Simulation summary

WCu$_5$ (R32) by r²SCAN → spin polarisation near the Fermi level 29.92 %, largest spin moment on one atom 0.698 μB
BaGeO (R$\bar{3}$m) by PBEsol → elastic constant C33 23.93 GPa, elastic constant C44 6.57 GPa, Poisson's ratio (Hill average) 0.293, longitudinal speed of sound in a polycrystal 2.954 km/s, transverse speed of sound in a polycrystal 1.597 km/s, elastic Debye temperature 182.8 K
pyrite-type silicon(IV) oxide, 1.5 GPa by PBE0 → volume 7.2 Å³ per atom [observed: SiO2 (P3121) at ambient pressure: volume = 12.58 Å³/atom (diffraction)]
Rb4H4TeS3 (Cm) by HSE06 → lowest optical phonon at the zone centre (negative if imaginary) 32.67 cm⁻¹
ZnV2O6 (Amm2) by OFR2 → volume 14.8 Å³ per atom [observed: ZnV2O6 (C2): volume = 11.07 Å³/atom (diffraction)]
IrCuZnGa (I$\bar{4}$m2) by PBEsol → computed band gap 0.00 eV
MgHfAu4Zn2 (P4/mmm) by HISS → density of states within about 0.2 eV of the Fermi level 0.286 states/eV per atom
WInO$_4$ (Cmmm), +1% biaxial strain parallel to (001) by r²SCAN → lattice constant a 6.837 Å, lattice constant b 7.067 Å, lattice constant c 3.021 Å, density 8.253 g/cm³, mean distance to the nearest neighbour 1.984 Å, shortest distance from In to its first shell of neighbours 2.142 Å
CaLaMg$_4$As$_4$ (C2/m) by HSE06 → computed band gap 0.00 eV
Mg4HgO5 (I4/m) by PET-MAD-S 1.6 (machine-learned potential) → bulk modulus 146 GPa
BaRhCoP$_2$ (I$\bar{4}$m2) by SevenNet-0 (machine-learned potential) → energy of formation -0.92 eV per atom
ZrTi2CuCd2 (I4/mmm) by r²SCAN → density of states within about 0.4 eV of the Fermi level 0.763 states/eV per atom, spin polarisation near the Fermi level 13.53 %, largest spin moment on one atom 1.145 μB
In$_3$GaAlP$_5$ (Cm), 6 GPa by PBEsol → static permittivity 12.2
B1 aluminium nitride, +1% biaxial strain parallel to (001) by PBEsol on HSE06 bands + SOC → electron mobility at 300 K (mean over directions) 771.9 cm²/(V s), electron mobility at 300 K (in the strained plane, on average) 859.9 cm²/(V s), electron mobility at 300 K (normal to the strained plane) 595.9 cm²/(V s), hole mobility at 300 K (mean over directions) 99.23 cm²/(V s), hole mobility at 300 K (in the strained plane, on average) 100.4 cm²/(V s), hole mobility at 300 K (normal to the strained plane) 96.94 cm²/(V s) [observed: unstrained AlN (P63mc): electron mobility = 425 cm²/(V s), hole mobility = 14 cm²/(V s) (298 K)]
iron diantimonide (I4/mcm) by HSE06 → net moment 0.98 μB per atom
Ca$_5$As$_8$ (C2/m) by r²SCAN (remark: doubtful) → static permittivity 17.6